Computed values

Formula; Space group; Case; Method; Result; lab value
2H-LiNbSe2; -; -; HSE06, with r²SCAN's spin-orbit correction; calculated band gap energy Eg of the photodiode material 1.01 eV; -
Sn4SiS6; Cc, no. 9; -; r²SCAN+rVV10; V/N 26 A^3/atom; -
gamma-TiAl; P4/mmm; -; PBEsol; V/N 16 A^3/atom; -
Cd3Ti2O7; Cmc21; temperature: 300; HSE06; c-axis lattice thermal conductivity at 300 K from the Boltzmann transport equation with HSE06 2.51 W/(m·K); -
spinel zinc thioaluminate; -; -; rev-vdW-DF2; V/N 18 A^3/atom; volume = 17.88 Å³/atom (diffraction)
Cu2ZnSnTe3Se; P1; temperature: 300; Boltzmann equation in r²SCAN; "isotropic average of the lattice thermal conductivity tensor at 300 K (Boltzmann transport, r2SCAN meta-GGA) 7.29 W/(m·K); lattice thermal conductivity along the least conductive direction at 300 K (r2SCAN) 6.92 W/(m·K); κL,max/κL,min (r2SCAN, 300 K) 1.09; mean fractional phonon linewidth ⟨Γ/ω⟩ at T = 300 K from r²SCAN 1.5 %; off-diagonal fraction κOD/κL at 300 K (BTE, r2SCAN) 1.19 %"; -
Hf2CuAl3; R-3m; (12-32) surface; r²SCAN+rVV10; surface energy σ 2.3 J/m2; -
Sc3Co2In4(11-21) slab; P-6, no. 174; -; r2SCAN; surface energy σ 1.2 J/m2; -